First-principles data

- Pt4SiPb3 (#6): PET-MAD-S 1.6 (machine-learned potential) (remark: doubtful: it relaxed to a cell whose proportions differ from the given one's by over 8%; without LO-TO splitting) ω_max(Γ) 354 cm-1
- InAlNSb (#160): PET-MAD-S 1.6 (machine-learned potential) (remark: without LO-TO splitting) ω_max(Γ) 683 cm-1
- Sn2Ge5C (#156): GFN1-xTB (tight binding) (remark: without LO-TO splitting) ω_max(Γ) 617 cm-1
- In4P2AsBi (#160): GFN1-xTB (tight binding) (remark: without LO-TO splitting) ω_max(Γ) 319 cm-1
- SnO, sheet: PBEsol (remark: without LO-TO splitting) ω_max(Γ) 584 cm-1
- Li2IrZn (#216): optB86b-vdW (remark: without LO-TO splitting) ω_max(Γ) 427 cm-1
- In2Al5As5Sb2 (#160): PET-OMAD-S (machine-learned potential) (remark: without LO-TO splitting) ω_max(Γ) 361 cm-1
- SiGe (#51), at 3 GPa: Tersoff (force field) (remark: without LO-TO splitting) ω_max(Γ) 535 cm-1; vs lab value: Si0.5Ge0.5 (diamond-type random alloy, Fd-3m): highest zone-centre phonon 490 cm⁻¹ (film, 300 K, Raman scattering)
- Ge3Si5 (#35), +1.6% uniaxial strain along [010]: AM05 (remark: without LO-TO splitting) ω_max(Γ) 480 cm-1
- TiSiC2 (#156), on the lattice of HfSiC2: PBE (remark: without LO-TO splitting) ω_max(Γ) 702 cm-1
- CuAu-ordered copper indium sulfide (#115), +2% uniaxial strain along [100], other dimensions held: PET-OMAD-S (machine-learned potential) (remark: without LO-TO splitting) ω_max(Γ) 288 cm-1; vs lab value: unstrained CuInS2 (I-42d): highest zone-centre phonon 328 cm⁻¹ (infrared spectroscopy)
- Co3PdSi4 (#146): PET-OMat-S (machine-learned potential) (remark: without LO-TO splitting) ω_max(Γ) 394 cm-1
- CuAlTe2 (R-3m): PET-MAD-S 1.6 (machine-learned potential) (remark: without LO-TO splitting) ω_max(Γ) 267 cm-1
- CdHgSeTe (Pmm2): Stillinger-Weber (force field) (remark: without LO-TO splitting) ω_max(Γ) 232 cm-1
- Al3As2P (#156): PET-MAD-S 1.6+D3(BJ) (machine-learned potential) (remark: without LO-TO splitting) ω_max(Γ) 437 cm-1
- Si2CGe (#122), +0.75% biaxial strain in the (100) plane: PBEsol (remark: without LO-TO splitting) ω_max(Γ) 693 cm-1
- 3R-MoSe2 (R3m), +1% biaxial strain in the (0001) plane: PBE+D3(BJ) (remark: without LO-TO splitting) ω_max(Γ) 343 cm-1; vs lab value: MoSe2 (bilayer, P63/mmc): highest zone-centre phonon 354 cm⁻¹ (few layers, 2 layers, 4 K, near-resonant Raman)
- In5P2As3 (Imm2), +2% biaxial strain in the (010) plane: PET-MAD-S 1.6 (machine-learned potential) (remark: without LO-TO splitting) ω_max(Γ) 307 cm-1
- B2AsSb (P-4m2), +2% biaxial strain in the (001) plane, other dimensions held: LDA (remark: without LO-TO splitting) ω_max(Γ) 653 cm-1
- zinc-blende gallium antimonide (#216): LDA (remark: without LO-TO splitting) ω_max(Γ) 230 cm-1; vs lab value: highest zone-centre phonon 225.6 cm⁻¹ (zinc blende, Raman scattering)
- α-tungsten disilicide, -2.25% biaxial strain in the (100) plane, other dimensions held: PET-OMat-S (machine-learned potential) (remark: without LO-TO splitting) ω_max(Γ) 473 cm-1; vs lab value: WSi2 (I4/mmm): highest zone-centre phonon 450 cm⁻¹ (film, Raman scattering)
- Al8P3As5 (#6): PET-OMat-S (machine-learned potential) (remark: without LO-TO splitting) ω_max(Γ) 429 cm-1
- LaYAl2O6 (#225): MACE-MPA-0 (machine-learned potential) (remark: without LO-TO splitting) ω_max(Γ) 793 cm-1
- Hg3PAs (#187): SevenNet-l3i5 (machine-learned potential) (remark: without LO-TO splitting) ω_max(Γ) 221 cm-1